Computed values

Formula, Symmetry, Case, Theory, Remark, Result, observed
RhZnSb, F-43m, -, r2SCAN meta-GGA, -, bulk modulus 127 GPa, -
Ag6GeO4(SO4), I41/amd, -, HSE06 hybrid DFT, -, volume 14.6 Å³ per atom, volume 14.42 Å³/atom (diffraction)
InSBr, R3m, -, HSE06+D3, -, static dielectric constant 12.2, -
ZnBeS2, F-43m, element: S, "GIPAW in r2SCAN-L, on the structure from r2SCAN", -, mean shift of ³³S -236 ppm; largest span of ³³S's shielding 53 ppm, -
orthorhombic NiGe, Pnma, -, r2SCAN meta-GGA, -, bulk modulus 149 GPa, -
Nb9Rh26Pd9, Cm, -, r2SCAN meta-GGA, -, formation energy -0.46 eV per atom, -
BaAl2Te4(023), Cccm, -, r2SCAN+rVV10, may be polar, surface energy 0.44 J/m², -
Y3Ge2Si(010), Cmcm, -, r2SCAN meta-GGA, "on (010), next to Y, at a higher saddle than the lowest, with the bond at 1.19 Å", transition-state energy for splitting N2 in r2SCAN -0.03 eV, -
KLiGdF5, P21/c, -, an estimate of Ce³⁺'s light (PBEsol ΔSCF and a learned potential's force constants), -, estimated Stokes shift of Ce³⁺ 0.23 eV; estimated width of each of Ce³⁺'s two emission bands at 300 K 192 meV, -
CuHgBeAlTe4(210), P2221, -, r2SCAN+rVV10, -, ionization energy 5.06 eV, -
La2Pd, Fd-3m, -, r2SCAN meta-GGA, -, bulk modulus 47 GPa, -
Ni2Cd3Si, Fd-3m, elements: metals, r2SCAN meta-GGA, -, energy of the cheapest swap of two unlike atoms 1.48 eV, -
YTi31C31H, P4mm, -, r2SCAN meta-GGA, -, magnetic moment 0.00 μB per atom, -
wurtzite-derived MgGeN2, -, -, HSE06 hybrid DFT, -, calculated band gap 4.14 eV, "MgGeN2 (Pna21): band gap 4.28 eV (film, optical transmittance)"
InHf4N3, P63/mmc, -, r2SCAN meta-GGA, -, magnetic moment 0.00 μB per atom, -
Na3Mg2TaO6, C2/m, -, r2SCAN meta-GGA, -, magnetic moment 0.00 μB per atom, -
Cs16Ag7In8BrCl48, I4/mmm, -, HSEsol, -, density 4.03 g/cm³; energy above competing phases 16 meV/atom, -
MgZnO2(210), Pna21, -, r2SCAN meta-GGA, -, surface energy 1.34 J/m², -
Zn4Se3Cl2, Pmn21, -, HSE06 hybrid DFT, -, calculated least direct gap 2.76 eV, -
PdGeSb, P213, -, r2SCAN meta-GGA, -, volume 20.8 Å³ per atom, -
TiNiCu2, Pmmn, -, r2SCAN meta-GGA, -, formation energy -0.22 eV per atom, -
CuBSe2, P-4m2, -, HSE06 hybrid DFT, -, calculated band gap 1.30 eV, -
CaAgSF, Ibam, sodium-for-calcium substitution, "the study of a defect (r2SCAN+rVV10, against HSE06's band edges)", -, "defect's formation energy in mid-gap, under the growth that favours it -0.24 eV", -
Fe3CoAs8, P2/m, -, r2SCAN meta-GGA, -, density 7.50 g/cm³; energy above competing phases 1 meV/atom; cohesive energy 3.65 eV/atom; states at Fermi level 0.11 per eV per atom, -
Ta7Ru16Al9, P4/mmm, -, r2SCAN meta-GGA, -, volume 14.4 Å³ per atom, -
Mg2InN, P63/mmc, neutral nitrogen vacancy, r2SCAN meta-GGA, -, change of the net moment by a vacancy 0.00 μB, -
LiScHf4Zr15O39, P1, -, r2SCAN meta-GGA, -, energy above competing phases 34 meV/atom; cohesive energy 7.45 eV/atom, -
NiAuGa4, P4/mmm, -, r2SCAN meta-GGA, -, formation energy -0.29 eV per atom, -
Na2Pb2TeSe2, R-3m, -, r2SCAN meta-GGA, -, volume 29.5 Å³ per atom, -
YGaS2, R-3m, -, r2SCAN+rVV10, -, density 3.93 g/cm³; energy above competing phases 178 meV/atom; cohesive energy 4.91 eV/atom, -
Ba2CdMnO4, P3121, -, r2SCAN+U, -, bulk modulus 76 GPa, -
Lu3BiO6, Ia-3, (111) surface, r2SCAN meta-GGA, -, surface energy 0.85 J/m², -